Formula & Space group & Functional & Remark & Result & lab value \\
\hline
BaAl$_2$ & P4/nmm, no. 129 & r2SCAN meta-GGA & - & theoretical density 3.61 g/cm^3; formation energy with respect to competing phases 6 meV per atom; cohesive energy of the solid 3.36 eV per atom; DOS at E$_F$ 0.24 per eV per atom & - \\
Al$_3$Sc containing 2% niobium in place of scandium & - & DFT (PBE) & - & slip-plane APB energy 484 mJ/m²; APB energy on the cross-slip plane 299 mJ/m²; solute-induced Δa/a₀ -0.270 %; site exchange energy E$_{ex}$ 2.81 eV & - \\
Th3Al4 & Immm & r2SCAN meta-GGA & - & ΔE$_f$ -0.4 eV per atom & - \\
configuration 991544 of the GaN (10$\bar{1}$0) face with 4 magnesium atom(s) added and 3 gallium atom(s) removed & - & our DFT code (PBEsol) & - & ΔE vs. initial structure 0.02 eV & - \\
Rh$_6$PbGe$_3$Sb & P$\bar{6}$m2, no. 187 & r2SCAN meta-GGA & - & magnetic moment 0.0 μB/atom & - \\
YbCuBi & P6$_3$mc, no. 186 & HSE06 hybrid DFT & - & computed band gap E$_g$ 0.0 eV & - \\
Al Σ5(310) grain boundary co-doped with Mg and Pd & - & our DFT code (PBE) & - & grain boundary energy -0.062 J/m2; work of separation W$_{sep}$ 1.84 J/m2; segregation energy E$_{seg}$ -0.442 eV per solute & - \\
1% compressively strained H–Ge$_1$Si$_1$–Br slab with an electron concentration of 12.5×10¹² cm⁻² & - & VASP (PBE, rigid bands) & - & Stark shift of E$_g$ 44 meV; SiO₂-equivalent thickness of the total gate capacitance 1.66 nm & - \\
NV⁻ in strained 3C-SiC (back-site C, ε = (−1.7, −0.3, 0)%) & - & r2SCAN hyperfine tensor & - & electron–nuclear dipolar coupling b for the ¹³C nucleus at C1 31.8 MHz & - \\
Si: the Si(001) surface with 2 Cl and 1 O added, structure d5744c & - & our DFT code (PBEsol) & - & ΔE vs. initial structure -0.71 eV & - \\
Au/Pd(100) (ε = +2%, T = 350 K, F = 0.1 ML/s) & - & DFT (PBE) & - & activation energy for terrace diffusion 0.633 eV; step-edge descent barrier 0.529 eV & - \\
Li2GeTeO6 & R3 & r2SCAN meta-GGA & - & cell volume per atom 9 Å^3/atom & - \\
PbCl2-type LaHO & - & vdW-DF-cx & - & ΔE$_f$ -2.3 eV per atom & - \\
Sr$_2$ThC$_6$ & I4/mmm, no. 139 & r2SCAN+rVV10 & - & cell volume per atom 17 Å^3/atom & - \\
CsCl-type LaIn & - & r2SCAN+rVV10 & - & ΔE$_f$ -0.6 eV per atom & - \\
MgTe-based alloy (ZnTe fraction: 48%, dopant: Li, doping level: 10^17.3/cm³, growth temp.: 600 °C, anion share: 1) & - & HSE (33% exact exchange) defect energies in mass action & - & log₁₀ of the free-hole density n$_h$ in cm⁻³ 16.75; log10 of the compensating charge concentration in cm⁻³ 16.62 & - \\
(111)-oriented L12 TiIr$_3$ surface & - & learned potential, on a structure that it relaxed and DFT didn't & - & ΔE$_{ads}$ of N* (MLFF energy, MLFF-optimised geometry) -0.72 eV; ΔE$_{ads}$ of O* (MLFF energy, MLFF-optimised geometry) -0.34 eV; ΔE$_{ads}$(N*) − ΔE$_{ads}$(O*) (MLFF energies, MLFF-optimised structures) -0.38 eV & - \\
NiPdBi$_2$ & P$\bar{3}$m1, no. 164 & r2SCAN meta-GGA & - & cell volume per atom 21 Å^3/atom & - \\
HfGeS & P4/nmm & r2SCAN+rVV10 & - & ΔE$_f$ -1.2 eV per atom & - \\
MoC electrode on a dielectric bilayer of 2.3 nm HfO$_2$ and 0.4 nm SiO$_2$ with 1 scandium, 3 nitrogen and 2 rhenium atoms in the capping, oxygen and contact planes respectively & - & Tsu-Esaki tunnelling with the PBEsol/HSE06 barrier and PBEsol band mass & - & log10 of the gate leakage current density -5.22 A/cm² & - \\
LaIr3B2 & P6/mmm & r2SCAN meta-GGA & - & cell volume per atom 14 Å^3/atom & volume 13.82 Å³/atom (diffraction) \\
CaRu$_2$GeN & Cmcm, no. 63 & r2SCAN meta-GGA & - & theoretical density 7.08 g/cm^3; formation energy with respect to competing phases -2 meV per atom; cohesive energy of the solid 5.21 eV per atom; DOS at E$_F$ 0.51 per eV per atom & - \\
diamond NV⁻ colour centre with strain components of (−2, 0, 0)% at a ¹³C concentration of 3.5% & - & our DFT code (PBE, 216 sites) and PyCCE & - & C-13 Fermi contact constant A$_{FC}$ at C1 129 MHz; nuclear-spin memory qubits per defect center 1.22; T$_2$,Ramsey 0.440 µs; transverse relaxation time T$_2$ 0.281 ms & - \\
CaPb2O5 & C2/c & r2SCAN+rVV10 & - & theoretical density 7.34 g/cm^3; formation energy with respect to competing phases 129 meV per atom; cohesive energy of the solid 4.35 eV per atom & - \\
CsAcMo$_2$O$_8$ & I$\bar{4}$, no. 82 & r2SCAN meta-GGA & - & magnetic moment 0.0 μB/atom & - \\
PaO(PO$_4$) & C2/c, no. 15 & HSE06 hybrid DFT & - & computed band gap E$_g$ 5.0 eV & - \\
Li4OsO6 & C2/m & HSE06 hybrid DFT & - & computed direct band gap 2.21 eV & - \\
BaLuInTe4 & Pmc21 & r2SCAN+rVV10 & - & cell volume per atom 34 Å^3/atom & - \\
NiPtSn$_2$ & P$\bar{3}$m1, no. 164 & r2SCAN meta-GGA & - & cell volume per atom 19 Å^3/atom & - \\
Li$_5$O$_2$(OH) & P2$_1$/m, no. 11 & r2SCAN meta-GGA & - & cell volume per atom 8 Å^3/atom & - \\
Al$_2$In$_2$PAs$_3$ on −2%-strained Al$_3$InAs$_2$Sb$_2$ (anion first) & - & our DFT code (LDA) & positive if it keeps its carrier in the second material & offset between the valence band maxima 0.292 eV; CBM offset -0.120 eV & - \\
(0001)-oriented LiMgCl$_3$ surface & R$\bar{3}$, no. 148 & r2SCAN+rVV10 & - & surface energy σ 0.2 J/m2 & - \\